Simulation summary

DFT (r2SCAN) gives tetragonal titanium dioxide (#139) a shear modulus of 62 GPa and an E-modulus of 168 GPa. Experimentally, TiO2 (phase not stated) has a shear modulus of 112 GPa. Experimentally, TiO2 (rutile, P42/mnm) has a Young's modulus of 277 GPa.
r²SCAN+rVV10 predicts that trigonal Rb2Au (#164) (remark: the magnetic order is undecided) has a largest atomic magnetic moment of 0.02 Bohr magnetons, a μ0M of 0.03 T and an abs((N_↑ − N_↓)/(N_↑ + N_↓)) at EF of 1 %.
DFT (r2SCAN) predicts that the (111) surface of BiSc3S6 (Ia-3) has an ionization potential of 5.8 eV.
DFT (r2SCAN) gives KNa2CuAg2As2 (C2/m) a crystal density of 4.67 g/cm^3, a ΔE vs. competing phases of -10 meV atom⁻¹ and a cohesive energy (E_coh) of 2.71 eV per atom.
DFT (r2SCAN) gives monoclinic magnesium pyrovanadate (#12) a net magnetic moment μ of 0.0 Bohr magnetons per atom.
the study of doping limits (r²SCAN+rVV10, against HSE06's band edges) gives SrY2Se4 (Pnma) a p-type Fermi-level pinning energy above the valence-band maximum of -0.09 eV, an n-type Fermi-level pinning position below the conduction band edge of -0.52 eV and a higher of the two doping limits, each measured into the gap from its band edge of -0.09 eV.
DFT (r2SCAN) gives the (110) surface of Fe2TiAl (Fm-3m) a surface energy γ of 2.1 J/m².
DFT (r2SCAN) predicts that orthorhombic Zr2W3Re(0 1 1) surface (#51) has a vacuum work function of 2.9 eV.
DFT (r2SCAN) predicts that tetragonal Li4CaCr3O12 (#82) has a net magnetic moment μ of 0.0 Bohr magnetons per atom.
DFT (r2SCAN) gives Ti3Ir2O10 (Cmmm) a bulk modulus of 252 GPa.
DFT (r2SCAN) predicts that orthorhombic La2MgSi2 (#71) has a shear modulus of 41 GPa and an E-modulus of 101 GPa.
DFT (r2SCAN) predicts that orthorhombic Cr3BO6 (#62) has an atomic volume of 9 Å3/atom. As measured, it has a volume of 9.14 Å³/atom (diffraction).
BEEF-vdW against the same mixture relaxed again gives tetragonal TiTa4Si2Sb (#140) (compare: mixture) a BEEF-vdW decomposition energy ΔEd (compound minus competing-phase mixture) of 57 meV atom⁻¹.
r²SCAN+rVV10 predicts that hexagonal niobium diselenide (#194) has an interlayer slip barrier per unit area of 2.75 meV/Å^2 and an interlayer slip barrier (harder-to-shear interface if there are two) of 2.75 meV/Å^2.
DFT (r2SCAN) predicts that triclinic Ba2WRe2O12 (#2) has an atomic volume of 18 Å3/atom.
r²SCAN+U, scaled to measurement gives orthorhombic SrMgB2O5 (#61) a r²SCAN+U emission energy Eem of Mn²⁺ of 1.98 eV.
r²SCAN+rVV10 gives Cd6Si2As5Cl5 (C2) a shear modulus of 19 GPa and an E-modulus of 49 GPa.
DFT (r2SCAN) gives cubic NiRh3 (#221) a bulk modulus of 254 GPa.
hybrid DFT (HSE06) gives rhombohedral Ca3SiO (#166) a calculated direct gap Eg^dir of 1.21 eV, a crystal density of 2.59 g/cm^3 and a ΔE vs. competing phases of 31 meV atom⁻¹. In the lab, Ca3SiO (Pnma) shows a band gap of 0.87 eV (powder, diffuse reflectance).
DFT (r2SCAN) gives monoclinic Ti4PtAuC3 (#11) a bulk modulus of 204 GPa.
DFT (r2SCAN) predicts that hexagonal Ni3Ga2Sn (#187) has a net magnetic moment μ of 0.0 Bohr magnetons per atom.
r²SCAN+rVV10 gives the (010) surface of Pr3IrTe4 (Cc) a surface energy γ of 0.9 J/m².
r²SCAN+rVV10 predicts that neutral V_S in rhombohedral Lu2Zr3S9 (#166) has a vacancy-induced change in total magnetic moment of 0.00 Bohr magnetons.
r²SCAN+rVV10 predicts that hexagonal BeWN2(10-10) surface (#186) has a surface energy γ of 2.8 J/m².